How well do first-principles methods describe chalcopyrite AgGaS2?

Lattice constant a: calculated: revPBE 5.844 Å; PBE+D3 5.712 Å; BLYP 5.901 Å; r2SCAN meta-GGA 5.751 Å; HSE06+D3 5.701 Å; r²SCAN+rVV10 5.736 Å; vdW-DF2 5.982 Å; DFT-LDA 5.59 Å; DFT (PBE) 5.774 Å; r²SCAN-L 5.792 Å; r²SCAN0 5.761 Å; DFT (PBEsol) 5.652 Å; PBE0 5.766 Å; HSE06 hybrid DFT 5.766 Å | lab: 5.757 Å
C12: calculated: HSE06+D3 65.3 GPa; revPBE 44.3 GPa; AM05 60 GPa; r2SCAN meta-GGA 60.2 GPa; BEEF-vdW 45.4 GPa; B3LYP 46.3 GPa; DFT (PBEsol) 65.08 GPa; HSE06 hybrid DFT 54.6 GPa; PET-MAD-S 1.6 (machine-learned potential) 56.05 GPa; PBE0 55.9 GPa; vdW-DF-cx 61.9 GPa; DFT-LDA 72.51 GPa; DFT (PBE) 52.1 GPa; r²SCAN+D3 64.1 GPa | lab: 58.4 GPa (chalcopyrite, Brillouin scattering)
C44: calculated: r²SCAN0 27 GPa; vdW-DF2 22.6 GPa; HSE06 hybrid DFT 28.9 GPa; OFR2 20.2 GPa; PBE0 28.8 GPa; r2SCAN meta-GGA 23.8 GPa; PET-OMat-S (machine-learned potential) 26.15 GPa; DFT (PBE) 26.8 GPa; DFT (PBEsol) 26.94 GPa; r²SCAN+D3 21 GPa; MACE-MPA-0 (machine-learned potential) 27.76 GPa; BLYP 28.4 GPa; DFT-LDA 28.29 GPa; SCAN 24.1 GPa | lab: 24.1 GPa (tetragonal, single crystal, 298 K); 24.9 GPa (average of published measurements)